HSE06+D3 predicts that C6H18SSi2 [C2/c] (at 6 GPa) has a volume of 7.5 Å3/atom. Measurements on C6H18SSi2 (C2/c) at ambient pressure find a volume of 10.43 Å³/atom (100 K, diffraction).